First-principles data

At the r2SCAN+U level, SrFeO3 [R-3m] shows a magnetic moment of 0.00 μB/atom. As measured, SrFeO3 (Pm-3m) has a saturation moment per atom of 0.7 μB (in a saturating field, 4 K, pulsed-field magnetization along [111]).
At the DFT-PBE level, Sr$_2$SiO$_4$ [C2/m] shows a formation energy of -2.98 eV/atom. Experiment gives Sr2SiO4 (phase not stated) a formation enthalpy of -2304.5 kJ/mol (298 K).
At the PBE with spin-orbit coupling, by independent particles and with the shift to HSE06's gap, where absorption reaches 1 per μm level, Cs2UO4 [I4/mmm] (gap: HSE06, wavelength: 589, thickness: 500) (remark: by direct transitions alone, 0.56 eV above the indirect gap) shows a photon energy at which absorption reaches 1 per μm with spin-orbit coupling of 3.76 eV.
At the r2SCAN+rVV10 level, Ni(CN)2 [Cmcm] shows a magnetic moment of 0.00 μB/atom.